Computed values

crystal	symmetry	system	theory	remark	result	experiment
700 °C-grown Si_(1−x)Ge_x:Ga (x = 35%, Ga concentration 10^20 cm⁻³)	-	-	HSE (25% exact exchange in Si, 33% in Ge) defect energies with mass action	-	log10 of the free hole concentration p in cm⁻³ 20.00; log₁₀ of the charge carried by compensating defects in e per cm³ 12.79; common logarithm of the solubility per cubic centimeter 19.66; solute supersaturation Δμ 0.142 eV	-
NaLuO2	R-3m	-	DD-r²SCANH with spin-orbit coupling	-	DD-r²SCANH direct–fundamental gap difference E_g,dir − E_g 0.00 eV	-
Tl2CdO2Cl4	C2/m	-	DD-r²SCANH with spin-orbit coupling	-	DD-r²SCANH direct–fundamental gap difference E_g,dir − E_g 0.27 eV	-
AcPd2Zn2	I4/mmm	-	r²SCAN	-	ρ 9.30 g/cc; energy relative to the most stable decomposition products 12 meV per atom; cohesive energy E_c 3.60 eV per atom; density of states at the Fermi level 0.45 per eV per atom	-
gallium-doped germanium grown at 900 °C with a dopant concentration of 10^19.75 cm⁻³	-	-	HSE with exchange set by host (25% Si, 33% Ge)	-	log10 of the free hole concentration p in cm⁻³ 19.75; E_A − E_V 0.00983 eV; solute supersaturation Δμ -0.644 eV	-
Ga2In2As3P system at a strain level of −2 percent	-	-	PBEsol	-	formation energy with respect to the binary compounds 36.4 meV per atom	-
RaBa3O4	Pm-3m	-	r²SCAN	-	mean atomic volume 21.9 A^3/atom	-
Ba3PtO	Cmcm	(001) facet	r²SCAN+rVV10	-	γ_surf 0.46 J/m^2	-
half-Heusler YPtSb	-	-	r²SCANh	-	ΔE_f -1.44 eV per atom	-
MgGa	I41/a	(310) facet	r²SCAN	-	electron work function 3.84 eV	-
RbScO2	P63/mmc	-	r²SCAN	-	calculated min. direct gap 4.44 eV	-
YRh2Si2	I4/mmm	-	r²SCAN	-	ρ 7.18 g/cc; energy relative to the most stable decomposition products -103 meV per atom; cohesive energy E_c 6.06 eV per atom; density of states at the Fermi level 0.45 per eV per atom	-
NdRhSi3	I4mm	-	r²SCAN	-	mean atomic volume 17.5 A^3/atom	-
Y2NiPt	Fm-3m	-	r²SCAN	-	ΔE_f -0.80 eV per atom	-
LaIrAs	I41md	(110) facet	r²SCAN+rVV10	-	electron work function 3.63 eV	-
KPt2	Imma	no spin	r²SCAN+rVV10	-	calculated band gap 0.00 eV	-
tetragonal TlInTe2	-	-	r²SCAN+rVV10	-	ΔE_f -0.48 eV per atom	-
BiScGeTe4	R3m	-	r²SCAN+rVV10	-	ρ 6.48 g/cc; energy relative to the most stable decomposition products 45 meV per atom; cohesive energy E_c 3.55 eV per atom	-
ZnTe with 5% MgTe, doped with 10^19.55 cm⁻³ N, grown at 700 °C with anion share 0.45 and 10^0 bar of hydrogen	-	-	VASP (PBEsol with hybrid band edges)	-	log₁₀ of the charge carried by compensating defects in e per cm³ 18.11; solute supersaturation Δμ 0.705 eV	-
PaC	Pmmm	(001) facet	r²SCAN+rVV10	-	γ_surf 1.17 J/m^2	-
BiCdO2Cl	Cmcm	-	r²SCAN+rVV10	-	mean atomic volume 17.7 A^3/atom	BiCdO2Cl (P21/m): volume 18.65 Å³/atom (293 K, diffraction)
BaPt2Al2	I4/mmm	-	r²SCAN	-	energy relative to the most stable decomposition products 27 meV per atom	-
gallium-doped silicon grown at 1200 °C with a dopant concentration of 10^20.11 cm⁻³	-	-	VASP (PBEsol with hybrid band edges)	-	log10 of the free hole concentration p in cm⁻³ 20.11; log₁₀ of the charge carried by compensating defects in e per cm³ 16.72; common logarithm of the solubility per cubic centimeter 20.04; solute supersaturation Δμ 0.0396 eV	-
B(CC(F)(F)F)Cl2, 100 °C	-	-	B3LYP-D3(BJ) energies with OrbMol vibrations in transition-state theory	-	common logarithm of the selectivity for the oxide surface -5.45	-
SnO2	Pnma	-	HSE06	-	calculated min. direct gap 3.26 eV	SnO2 (rutile, P42/mnm): band gap 3.7 eV
Ta2In2C	R-3m	-	r²SCAN	-	magnetization M 0.00 μ_B/atom	-
AgAuS2	P21/c	-	HSE06	-	calculated band gap 0.52 eV	-
Rh/Ir(111) (ε = −2%)	-	-	our DFT code (PBE)	-	d-band center ε_d -2.09 eV; min. ΔE_ex with the 2nd layer -0.05 eV; vertical distance of OH above the scaling line -0.03 eV; ORR overpotential 1.32 V; overpotential for HER 0.28 V	-
RhSbO4	I41md	(211) facet	r²SCAN+rVV10	may be polar	γ_surf 2.05 J/m^2	-
SrB4N4Te	P21/m	-	r²SCAN+rVV10	-	magnetization M 0.00 μ_B/atom	-
Si: the Si(001) surface with 1 Cl, 1 P and 4 H added, structure d32396	-	-	our DFT code (PBEsol)	-	energy change from the start -1.13 eV	-
CrB	Cmcm	-	PBE	-	ρ 6.25 g/cc; energy relative to the most stable decomposition products 10 meV per atom; cohesive energy E_c 5.71 eV per atom; density of states at the Fermi level 0.69 per eV per atom	density 6.1 g/cm³ (δ, orthorhombic)